Computed values

Formula; Symmetry; Case; Functional; Remark; Result; experimental value
MnC4N6; P4_2/mnm; P incorporated on the N sublattice (next to 1 C), 1 of 24 replaced; PBE0; not the ground state; "calculated largest spacing between adjacent energy levels near the Fermi level 4.467 eV; calculated energy separation between the highest filled and lowest empty states 4.467 eV; net spin magnetic moment per cell 20 μB; largest local magnetic moment (spin contribution) 4.449 μB"; -
Bi6MoO12; R-3; -; r²SCAN+rVV10; -; "calculated largest spacing between adjacent energy levels near the Fermi level 2.175 eV; calculated energy separation between the highest filled and lowest empty states 2.175 eV"; -
CaMgP2Se6; -; sheet; r²SCAN-L; -; "calculated largest spacing between adjacent energy levels near the Fermi level 2.315 eV; calculated energy separation between the highest filled and lowest empty states 2.315 eV"; -
post-perovskite MgGeO3; Cmcm; Nb substituting for Ge, 1 in 6; HSE06 hybrid DFT; -; "calculated largest spacing between adjacent energy levels near the Fermi level 2.577 eV; calculated energy separation between the highest filled and lowest empty states 1.718 eV; net spin magnetic moment per cell 1 μB; largest local magnetic moment (spin contribution) 0.511 μB"; undoped MgGeO3 (Pbca): optical gap = 5.68 eV (polycrystal, 295 K, diffuse reflectance)
Ba2GeAs2; P2_1/c; S incorporated on the As sublattice (site 2 of 2), 1 of 16 replaced; DFT (PBEsol); -; "calculated largest spacing between adjacent energy levels near the Fermi level 0.460 eV; calculated energy separation between the highest filled and lowest empty states 0.000 eV"; -
GaAl7As4Sb4; R3; -; HSE06 hybrid DFT; -; "calculated largest spacing between adjacent energy levels near the Fermi level 0.579 eV; calculated energy separation between the highest filled and lowest empty states 0.579 eV"; -
ZnSnSb2; I-42d; -; HSEsol; -; "calculated largest spacing between adjacent energy levels near the Fermi level 0.401 eV; calculated energy separation between the highest filled and lowest empty states 0.401 eV"; band gap = 0.4 eV (chalcopyrite)
stannite-type Ag2ZnSnS4; -; Ru incorporated on the Ag sublattice, 1 of 10 replaced; HSE06 hybrid DFT; doubtful; "calculated largest spacing between adjacent energy levels near the Fermi level 0.492 eV; calculated energy separation between the highest filled and lowest empty states 0.492 eV"; -